We ran HISS on Ni2PdPt3Sb6 [R-3] and found that its V/N is 19 Å³ per atom.

We ran r²SCAN on FrOsF6 [R-3m] (-1% biaxial strain in the (10-10) plane) and found that its V/N is 19 Å³ per atom.

When BaCu2O4 [I4_1/a] is calculated with r²SCAN, the V/N is 13 Å³ per atom.

When WN2 [P-6m2] is calculated with HSE, the V/N is 9 Å³ per atom. Experiment gives WN2 (R-3m) a volume of 13.18 Å³/atom (diffraction).

We ran r2SCAN-L on LaNi2B2C [I4/mmm] and found that its V/N is 12 Å³ per atom.

When Cd3Mg2Te5 [Imm2] is calculated with PET-OMat-S+D3(BJ) (machine-learned potential), the V/N is 34 Å³ per atom.

We ran MACE-MPA-0 (machine-learned potential) on AgBO2 [Cc] (remark: doubtful: it relaxed to a cell whose proportions differ from the given one's by over 8%) and found that its V/N is 17 Å³ per atom.

We ran r2SCAN+rVV10 on Nb2NiAl3 [R-3m] and found that its V/N is 15 Å³ per atom.